First-principles data

## corundum-type In<sub>2</sub>O<sub>3</sub> (R-3c)
PET-OMAD-S+D3(BJ) (machine-learned potential) results
volume: 12.6 Å³/atom
expt.: volume 12.61 Å³/atom (diffraction)

## LaLuSc<sub>2</sub>O<sub>6</sub> (I-42m)
SevenNet-0 (machine-learned potential) results
formation energy: -3.45 eV/atom

## Li<sub>6</sub>TeO<sub>6</sub> (R-3), (0001) biaxial strain, ε<sub>∥</sub> = +3.6%, ε<sub>⊥</sub> = 0
HSE06@PBE results
calculated band gap: 4.52 eV

## MnNi (Amm2), uniaxial [010] strain of +2%
DFT-PBEsol results
calculated band gap: 0.00 eV
expt.: unstrained MnNi (L1_0, P4/mmm): band gap 0 eV (a metal, no gap)

## MgCd<sub>2</sub>Hg<sub>3</sub>Se<sub>6</sub> (P3m1)
SevenNet-l3i5 (machine-learned potential) results
elastic constant C44: 11.64 GPa
Poisson's ratio (Hill average): 0.359
longitudinal speed of sound in a polycrystal: 3.167 km/s
transverse speed of sound in a polycrystal: 1.486 km/s
elastic Debye temperature: 160.4 K

## 1T-HfSe<sub>2</sub>, (0001) in-plane biaxial strain of +1%
hybrid DFT (HSE06) results
calculated band gap: 0.95 eV
expt.: unstrained HfSe2 (1T octahedral layered, P-3m1): band gap 1.13 eV

## MoSSe (P-6m2), (0001) in-plane biaxial strain of -0.75%
DFT (LDA) results
hole mass (harmonic mean over directions): 0.869 m_e
energy relative to the unstrained cell: 1.816 meV/atom
mean in-plane stress, positive in tension: -2.047 GPa

## hexagonal WS<sub>2</sub>
DFT (LDA) results
calculated smallest direct gap: 1.652 eV
expt.: smallest direct gap 2.0 eV (300 K, A exciton transition energy, exciton binding not added)

## LiBiO<sub>3</sub> (R-3c)
SevenNet-l3i5 (machine-learned potential) results
formation energy: -1.18 eV/atom

## Na2CuClBr2 (P3m1), on the lattice of Ag2CuClBr2
WC results
calculated smallest direct gap: 1.432 eV

## Hf2WTiO8 (Cmm2), -3.6% uniaxial strain along [001]
DFT-PBEsol results
net magnetic moment: 0.14 μB/atom

## Mg<sub>4</sub>HfSiO<sub>8</sub> (C2/m), uniaxial [010] strain of -2%
DFT-PBE results
volume: 10.9 Å³/atom

## Si<sub>3</sub>C<sub>2</sub>Ge (Imm2), (001) in-plane biaxial strain of -2%
DFT (LDA) results
density of states within about 0.2 eV of the Fermi level: 0.125 states/eV per atom

## cubic Cs<sub>3</sub>AlF<sub>6</sub>, uniaxial [110] strain of +1%
DFT (LDA) results
mean electronic relative permittivity: 2.337
long-wavelength refractive index (mean over directions): 1.529

## In<sub>3</sub>AlP<sub>2</sub>N<sub>2</sub> (Ima2)
DFT (r2SCAN) results
formation energy: -0.27 eV/atom

## RhCu (P-6m2), (0001) in-plane biaxial strain of -2%
DFT-PBEsol results
volume: 12.4 Å³/atom

## FeCo<sub>2</sub>NiB<sub>2</sub> (Cm), (001) biaxial strain, ε<sub>∥</sub> = +2%, ε<sub>⊥</sub> = 0
DFT-PBE results
mean distance to the nearest neighbour: 2.096 Å
shortest distance from Ni to its first shell of neighbours: 2.165 Å

## Lu<sub>2</sub>ScIn<sub>9</sub> (P-3m1)
DFT-PBE results
volume: 24.2 Å³/atom

## AgAuS (Fddd), (001) in-plane biaxial strain of +2.4%
DFT-PBEsol results
volume: 20.3 Å³/atom

## Sc<sub>3</sub>InAlN<sub>5</sub> (I4mm), (110) in-plane biaxial strain of +2%
DFT-PBEsol results
energy relative to the unstrained cell: 10.01 meV/atom
mean in-plane stress, positive in tension: 7.122 GPa

## MgS<sub>2</sub> (R-3m), shear strain of +1.5% between the [0001] and [1-100] directions
DFT-PBEsol results
remark: doubtful
static dielectric constant: 9.1

## Ruddlesden-Popper Sr<sub>2</sub>MoO<sub>4</sub>, (100) in-plane biaxial strain of -0.8%
DFT-PBE results
density of states within about 0.2 eV of the Fermi level: 0.359 states/eV per atom

## Ge<sub>5</sub>Si<sub>2</sub>C<sub>3</sub> (Cm), at 4 GPa
DFT (r2SCAN) results
longest distance from Ge to its first shell of neighbours: 2.825 Å
change in volume: -3.354 %

## CaMgAsI (Pmm2)
DFT-PBE results
mean electron effective mass: 0.21 m_e

## GeSiO4 (C2), at 3 GPa
DFT-PBE results
lattice constant a: 4.792 Å
lattice constant b: 8.859 Å
lattice constant c: 8.183 Å
density: 3.150 g/cm³
mean distance to the nearest neighbour: 1.653 Å
shortest distance from Si to its first shell of neighbours: 1.611 Å

## SnSiGe<sub>2</sub> (P3m1), uniaxial [11-20] strain of -2.4%
DFT (r2SCAN) results
calculated band gap: 0.00 eV

## Hg<sub>2</sub>PCl (R3m)
PBE+D3(BJ) results
formation energy: -0.11 eV/atom

## WN (P6<sub>3</sub>mc)
DFT-PBE results
density of states within about 0.2 eV of the Fermi level: 0.669 states/eV per atom
mean Fermi velocity: 3.978 10⁵ m/s

## Al<sub>2</sub>Cu (P-3m1)
DFT-PBE results
volume: 14.8 Å³/atom
expt.: Al2Cu (I4/mcm): volume 14.96 Å³/atom (diffraction)

## Pb<sub>7</sub>SSe<sub>3</sub>Te<sub>3</sub> (Cm), shear strain of +4.5% between the [100] and [010] directions
DFT (r2SCAN) results
remark: doubtful: the cells may differ in a second way, such as a distortion that only some of them made, so their differences needn't come from the stated change
calculated band gap: 0.71 eV

## In<sub>2</sub>GaAlO<sub>4</sub> (P-31m), (0001) in-plane biaxial strain of -1%
PET-OMAD-S (machine-learned potential) results
energy relative to the unstrained cell: 2.884 meV/atom
mean in-plane stress, positive in tension: -3.883 GPa

## FeB (Pnma), uniaxial [010] strain of -2.4%
DFT-PBEsol results
lattice constant a: 5.390 Å
lattice constant b: 2.870 Å
lattice constant c: 3.977 Å
density: 7.195 g/cm³
mean distance to the nearest neighbour: 1.938 Å
shortest distance from B to its first shell of neighbours: 1.772 Å
expt.: FeB (Pnma): a = 5.501, b = 2.948, c = 4.06 Å (powder X-ray diffraction, on the paper's own axes); unstrained FeB (Pnma): density 6.75 g/cm³